Measurements on MoSSe (P3m1) find an optical gap of 1.78 eV (film, 1 layer, 0 K, photoluminescence of the neutral exciton). At the optB88-vdW level, 3R-MoSSe shows a theoretical band-gap energy of 0.82 eV. When unstrained FeB (Pnma) is measured, the band gap is 0 eV (a metal, no gap). At the DFT (PBEsol) level, beta-FeB (ε_biax = +2% in the (001) plane) shows a theoretical band-gap energy of 0.00 eV. According to HSE06@PBE, Ga3AlPAs3 (Amm2, orthorhombic) (-1.6% [010] uniaxial strain) has a theoretical band-gap energy of 1.40 eV. According to PBE+D3(BJ), InGaSSe (P-3m1, trigonal) has a theoretical band-gap energy of 0.63 eV. According to hybrid DFT (HSE06), ordered AlP0.5As0.5 (P3m1, trigonal) has a theoretical band-gap energy of 2.34 eV. According to HSE03, YInGaSb3 (C2/m) has a theoretical band-gap energy of 0.00 eV. According to hybrid DFT (HSE06), a sheet of InGaSe2 has a theoretical band-gap energy of 2.60 eV. According to RPBE, GeSc2TiO6 (R3, rhombohedral) has a theoretical band-gap energy of 2.01 eV. At the DFT (r2SCAN) level, K2PbCuI6 (Fm-3m, cubic) shows a theoretical band-gap energy of 0.00 eV. Experiment gives Al0.5Ga1.5O3 (alloy, monoclinic beta, C2/m) a band gap of 5.15 eV (film, XPS energy loss onset). At the GLLB-SC level, Ga3AlO6 (Cm) (+3% biaxial strain in the (001) plane) shows a theoretical band-gap energy of 4.25 eV. At the HSE06@PBE level, HfZr2SnS8 (I-4, tetragonal) (under 4 GPa) shows a theoretical band-gap energy of 1.90 eV. In experiments on unstrained CdS (wurtzite, P63mc), the band gap is 2.42 eV (at Γ). According to DFT (PBE), CdS (P6_3mc, hexagonal) (in the unit cell of CdSe) has a theoretical band-gap energy of 0.78 eV. At the DFT (PBEsol) level, ZrMn6Al3As3 (P-6m2, hexagonal) ((0001)-plane biaxial strain: +4.5%, cell clamped out of plane) shows a theoretical band-gap energy of 0.00 eV. At the vdW-DF-cx level, H4NF (P63mc) shows a theoretical band-gap energy of 6.37 eV. Measurements on unstrained HfSiO4 (amorphous) find a band gap of 6.0 eV. According to DFT (PBE), HfSiO4 (R-3m, rhombohedral) (in the unit cell of GeSiO4) has a theoretical band-gap energy of 3.69 eV. According to DFT (PBEsol), AuMnSb (P4/nmm) has a theoretical band-gap energy of 0.00 eV.